1. Sr3NbN3 in Cmcm, at the lattice parameters of Ca3NbN3: PBEsol polycrystalline shear modulus in the Voigt-Reuss-Hill approximation 47.49 GPa, E_VRH 127.6 GPa, isotropic Poisson ratio (VRH) 0.343, polycrystalline longitudinal elastic wave velocity v_l 5.937 km/s, transverse sound velocity v_t of the polycrystalline aggregate 2.900 km/s
2. LaSnO in P4/nmm: MACE-MPA-0 (machine-learned potential) polycrystalline shear modulus in the Voigt-Reuss-Hill approximation 19.47 GPa, E_VRH 53.04 GPa, elastic modulus C11 109.2 GPa, elastic modulus C12 43.96 GPa, elastic modulus C13 42.89 GPa, elastic modulus C33 100.6 GPa
3. weberite-type La3NbO7 in Pnma: r2SCAN polycrystalline shear modulus in the Voigt-Reuss-Hill approximation 60.73 GPa, E_VRH 154.2 GPa, isotropic Poisson ratio (VRH) 0.270, polycrystalline longitudinal elastic wave velocity v_l 5.573 km/s, transverse sound velocity v_t of the polycrystalline aggregate 3.130 km/s [lab value: Poisson's ratio 0.267 (polycrystal, 97.3% dense, ultrasonic pulse-echo)]
4. FePd6Ir in P4/mmm: MACE-MPA-0 (machine-learned potential) polycrystalline shear modulus in the Voigt-Reuss-Hill approximation 79.65 GPa, E_VRH 209.4 GPa, elastic modulus C11 250.6 GPa, elastic modulus C12 163.0 GPa, elastic modulus C13 153.3 GPa, elastic modulus C33 253.7 GPa
5. Ag2HgGeS2Se2 in Fmm2: MACE-MPA-0+D3(BJ) (machine-learned potential) polycrystalline shear modulus in the Voigt-Reuss-Hill approximation 8.53 GPa, E_VRH 24.29 GPa, isotropic Poisson ratio (VRH) 0.425, polycrystalline longitudinal elastic wave velocity v_l 3.296 km/s, transverse sound velocity v_t of the polycrystalline aggregate 1.193 km/s, Debye temperature from elastic constants 138.7 K
6. BaSr2O3 in C2/c: MACE-MPA-0 (machine-learned potential) polycrystalline shear modulus in the Voigt-Reuss-Hill approximation 47.31 GPa, E_VRH 117.9 GPa, max. Γ phonon freq. (computed cell) 391.9 1/cm, ΔE relative to the Immm configuration -0.605 meV per atom, isotropic Poisson ratio (VRH) 0.246, polycrystalline longitudinal elastic wave velocity v_l 5.165 km/s
7. CaCuP in Amm2: PET-OMat-S (machine-learned potential) polycrystalline shear modulus in the Voigt-Reuss-Hill approximation 47.15 GPa, E_VRH 116.5 GPa, max. Γ phonon freq. (computed cell) 341.6 1/cm, isotropic Poisson ratio (VRH) 0.235, polycrystalline longitudinal elastic wave velocity v_l 5.847 km/s, transverse sound velocity v_t of the polycrystalline aggregate 3.439 km/s
8. Cs4RbAuO2S in P4/mmm: SevenNet-0 (machine-learned potential) polycrystalline shear modulus in the Voigt-Reuss-Hill approximation 8.76 GPa, E_VRH 22.82 GPa, elastic modulus C11 34.31 GPa, elastic modulus C12 8.40 GPa, elastic modulus C13 11.46 GPa, elastic modulus C33 43.96 GPa